Within r²SCAN+D3(BJ), ordered InSe$_{0.5}$S$_{0.5}$ (Cm) (uniaxial [010] strain of -2%) is found to have a mean transverse strain of 0.965 %.
Ir2Cd3 (P-3m1) was studied in PET-OMat-S (machine-learned potential), where its lowest optical phonon at the zone centre (negative if imaginary) equals 61.89 cm⁻¹.
RhAl$_{3}$S$_{6}$ (R-3) was studied in DFT (PBEsol) (remark: doubtful), where its static permittivity equals 17.2.
Within hybrid DFT (HSE06), ZrWSn2Se8 (C2/m) is found to have a computed band gap of 0.00 eV.
ilmenite-type LiNbO3 (R-3) was studied in r²SCAN+D3(BJ)-ATM, where its volume equals 11.0 Å³/atom. In the lab, LiNbO3 (R-3) shows a volume of 11.26 Å³/atom (diffraction).
Within DFT (r2SCAN), ZnCN$_{2}$ (I-42d) is found to have an energy of formation of -0.18 eV/atom.
ThSiSe (I4/mmm) (+3% shear strain between [110] and [001]) was studied in hybrid DFT (HSE06), where its computed band gap equals 0.00 eV.
Within PET-OMAD-S+D3(BJ) (machine-learned potential), Ca5As7P (Cm) is found to have a bulk modulus of 55 GPa.
Within hybrid DFT (HSE06), SnSi$_{2}$ (C2/m) (constrained to the GeSi$_{2}$ lattice) is found to have a computed smallest direct gap of 0.901 eV.
V$_{3}$Pb (Cmcm) was studied in SevenNet-0 (machine-learned potential) (remark: doubtful), where its energy of formation equals 0.26 eV/atom.
Within AM05, CaGaIn$_{5}$ (P4/mmm) is found to have an energy of formation of -0.16 eV/atom.
ZrPdPt$_{7}$ (Fmm2) was studied in DFT (PBEsol), where its density of states within about 0.4 eV of the Fermi level equals 0.832 states/eV per atom, its shear modulus (Hill average) equals 92.69 GPa, its Young's modulus (Hill average) equals 248.4 GPa, its highest zone-centre vibration of the computed cell equals 213.2 cm⁻¹, its energy of mixing from ZrPt8 and ZrPd8 in the I4/mmm structure equals -9.858 meV/atom and its Poisson's ratio (Hill average) equals 0.340.
CaMg2Se2S (Imm2) was studied in DFT (PBEsol), where its static permittivity equals 29.6.
Within hybrid DFT (HSE06), PtAu (R-3m) is found to have a density of states within about 0.2 eV of the Fermi level of 0.373 states/eV per atom and a mean Fermi velocity of 9.418 10⁵ m/s.
Within PBE0, FeSi-type RuSi (P213) (-1% biaxial strain in the (111) plane) is found to have a computed band gap of 1.35 eV. Measurements on unstrained RuSi (P213) find a band gap of 0.31 eV (activated resistivity).
CsKCd$_{2}$SPo$_{2}$ (Cm) (+3.6% biaxial strain in (001), no Poisson relaxation) was studied in hybrid DFT (HSE06), where its computed smallest direct gap equals 1.591 eV, its energy relative to the unstrained cell equals 11.10 meV/atom and its mean in-plane stress, positive in tension equals 1.188 GPa.